{"compound": "YRu3Si2", "space_group": "P6/mmm, no. 191", "method": "PBEsol", "lattice constant a [angstrom]": 5.489, "c-axis lattice parameter [angstrom]": 3.613, "volumetric mass density [g cm⁻³]": 7.894, "average nearest-neighbor distance [angstrom]": 2.531, "mean separation ⟨d⟩ between yttrium and its 20 closest neighbors [angstrom]": 3.284}
{"compound": "GaAlInP3 (11-20)", "space_group": "P3m1, no. 156", "system": "9.9 Å film", "method": "PBEsol", "calculated lowest direct band-gap energy E_dir [eV]": 1.250}
{"compound": "CdHgZn2S4", "space_group": "Cm, no. 8", "system": "neutral mercury-on-cadmium antisite, under +1% of biaxial strain in the (10-10) plane, 32-atom cell, from the pure elements", "method": "MACE-MPA-0+D3(BJ) (machine-learned potential)", "defect formation enthalpy ΔH_f [eV]": 0.97}
{"compound": "TaNbN2", "space_group": "Pc, no. 7", "method": "PET-OMAD-S (machine-learned potential)", "cell volume per atom [Å^3/atom]": 10.7}
{"compound": "TiReSi", "space_group": "P-62m", "system": "neutral Re-on-Si antisite (6-fold site), 27-atom cell, from the pure elements", "method": "r2SCAN", "defect formation enthalpy ΔH_f [eV]": 3.90}
{"compound": "Al4AsSb3", "space_group": "I-42m, no. 121", "system": "neutral antimony-on-aluminum antisite, 32-atom cell, from the pure elements", "method": "PET-OMat-S (machine-learned potential)", "defect formation enthalpy ΔH_f [eV]": 1.57}
{"compound": "alpha-quartz GeO2", "system": "neutral germanium monovacancy, 27-atom cell", "method": "HSE06@PBE", "calculated energy of the lowest unoccupied state relative to the highest occupied state [eV]": 2.113, "total spin magnetic moment of the cell [Bohr magnetons]": 4, "maximum spin magnetic moment on a single atom [Bohr magnetons]": 0.615}
{"compound": "ZrNb3C4", "space_group": "R-3m, no. 166", "system": "phosphorus incorporated on the carbon sublattice (next to 3 Nb and 3 Zr), 25% P", "method": "r2SCAN", "lattice constant a [angstrom]": 3.257, "c-axis lattice parameter [angstrom]": 33.64, "average distance from the dopant site to its 6 nearest neighbors [angstrom]": 2.619, "change in cell volume per atom [%]": 10.52}
{"compound": "Si3GeN4O2", "space_group": "P1, no. 1", "method": "WC", "remark": "doubtful", "hole effective mass (harmonic mean over directions) [m₀]": 2.806}
{"compound": "Mg2SnZn3S3Se3 (10-10)", "space_group": "P31m, no. 157", "system": "6.0 Å film", "method": "PBE", "calculated lowest direct band-gap energy E_dir [eV]": 1.567}
{"compound": "NaPt3B", "space_group": "P6/mmm, no. 191", "system": "neutral hydrogen interstitial, 30-atom cell, from the pure elements", "method": "WC", "remark": "doubtful: it includes the strain energy of another functional's geometry", "defect formation enthalpy ΔH_f [eV]": -0.12}
{"compound": "NaYAsBr", "space_group": "P4/mmm", "method": "PBE", "near-Fermi-level density of states (DOS, window half-width ≈ 0.4 eV) [states/eV per atom]": 0.031}
{"compound": "InGaNAs (11-20)", "space_group": "P3m1, no. 156", "system": "5.6 Å film", "method": "r2SCAN", "electron affinity (EA) [eV]": 4.62}
{"compound": "SrAg2Ge2", "space_group": "I4/mmm, no. 139", "system": "barium incorporated on the strontium sublattice, 1 in 5", "method": "PBEsol", "substitution energy E_sub [eV]": 0.04}
{"compound": "epsilon-FeSi-type NiSi", "method": "PBEsol", "remark": "doubtful: it includes the strain energy of another functional's geometry", "ΔE_f [eV per atom]": -0.48, "lab value": "NiSi (Pnma): formation enthalpy = -86.1 kJ/mol (298 K)"}
{"compound": "Ba2ZrSnO6", "space_group": "P4/mmm, no. 123", "system": "neutral oxygen monovacancy (next to 2 Sn), 30-atom cell", "method": "HSE06@PBE", "calculated widest band gap in the vicinity of the Fermi level [eV]": 2.543, "calculated energy of the lowest unoccupied state relative to the highest occupied state [eV]": 2.543, "lab value": "undoped BaZr0.5Sn0.5O3 (alloy, Pm-3m): band gap = 4.2 eV (UV-vis diffuse reflectance at room temperature)"}
{"compound": "SrSi2 (11-20)", "space_group": "P-3m1, no. 164", "system": "4.0 Å film", "method": "PBEsol", "workfunction [eV]": 3.85}
{"compound": "Ti7NbN8", "space_group": "C2/m, no. 12", "system": "neutral nitrogen monovacancy (site 4 of 4), 32-atom cell, from the pure elements", "method": "PET-MAD-S 1.6 (machine-learned potential)", "defect formation enthalpy ΔH_f [eV]": 1.95}
{"compound": "HfTiSi4 (010)", "space_group": "Amm2, no. 38", "system": "7.2 Å film", "method": "RPBE", "near-Fermi-level density of states (DOS, window half-width ≈ 0.2 eV) [states/eV per atom]": 0.709}
{"compound": "TiTaSi4 (010)", "space_group": "P2_1/m, no. 11", "system": "5.4 Å film", "method": "PBE", "average nearest-neighbor distance [angstrom]": 2.493, "geometric slab thickness excluding atomic radii [angstrom]": 3.864, "shortest interatomic contact [angstrom]": 2.375}
{"compound": "NbMoCN", "space_group": "P6_3mc, no. 186", "method": "PBEsol", "near-Fermi-level density of states (DOS, window half-width ≈ 0.4 eV) [states/eV per atom]": 0.281}
{"compound": "sphalerite-type CdTe (110)", "system": "7.0 Å film", "method": "HSE06@PBE", "calculated lowest direct band-gap energy E_dir [eV]": 2.133, "lab value": "bulk CdTe (F-43m): band gap = 1.44 eV (298 K)"}
{"compound": "Pd3Pt5", "space_group": "I4/mmm, no. 139", "method": "PBEsol", "remark": "doubtful", "mixing energy relative to Pt and Pd in the Fm-3m structure [meV per atom]": -30.55}
{"compound": "K2WO4", "space_group": "P-1", "method": "HSE06@PBE", "calculated widest band gap in the vicinity of the Fermi level [eV]": 6.176, "calculated energy of the lowest unoccupied state relative to the highest occupied state [eV]": 6.176}